DFT results

[r2SCAN meta-GGA] ordered Mg0.25Hg0.75Se0.5Te0.5 (Pmm2), neutral Cu interstitial, 32-atom cell: maximum host-atom displacement = 0.223 Å
[HSE06 hybrid DFT] ordered In0.2Al0.8N(100) slab (I-4), 10.6 Å film: theoretical direct band gap = 2.059 eV [experiment: In0.2Al0.8N (alloy, P63mc): band gap 4.24 eV (film, along c, 300 K, spectroscopic ellipsometry)]
[HSE06 hybrid DFT] Mo3TiC2N2 (P3m1), neutral Ti-on-Mo antisite (site 1 of 3), 32-atom cell: density of states within about 0.4 eV of the Fermi energy = 0.233 states/eV per atom, spin polarization near the Fermi level = -9.80 %, total magnetization of the cell = 4.548 Bohr magnetons, maximum atom-resolved spin moment = 0.550 Bohr magnetons
[r2SCAN+rVV10] SnPb5S5Se (P3m1), Ge substitutional on Sn, 1 in 4: theoretical largest energy gap near the Fermi level = 0.550 eV, theoretical energy of the lowest unoccupied state relative to the highest occupied state = 0.550 eV
[r2SCAN meta-GGA] Pt3Cu5 (Cmmm), neutral Cu-on-Pt antisite (next to 10 Cu and 2 Pt), 32-atom cell, Pt-rich: energy of formation = 0.5 eV
[DFT (PBEsol)] BaTiO3 (C2/c), (001) surface, 11.9 Å film: electron affinity = 1.7 eV [experiment: BaTiO3 (P4mm): electron affinity 3.82 eV]
[DFT (PBEsol)] ZnCo3 (R-3m) (remark: without LO-TO splitting): highest optical phonon frequency at Γ = 304 cm⁻¹
[DFT-LDA] Sc2InN3 (Pmmn), (001) surface, 9.6 Å film: workfunction = 4.9 eV
[DFT (PBEsol)] ordered LiGaSTe0.75Se0.25 (P1): conduction-band effective mass = 0.31 m0
[MACE-MPA-0 (machine-learned potential)] U2AsN2(11-20) slab (P-3m1), 3.8 Å film: specific surface energy = 1.2 J/m2
[DFT (PBEsol)] Ge4Sn2STe5 (Cm) (remark: doubtful: the gap is so narrow that the bands may be inverted): conduction-band effective mass = 0.25 m0
[DFT (PBEsol)] ordered Mg0.25Zn0.75S (I-42m), Se substitutional on S, 1 in 16: theoretical energy of the lowest unoccupied state relative to the highest occupied state = 2.271 eV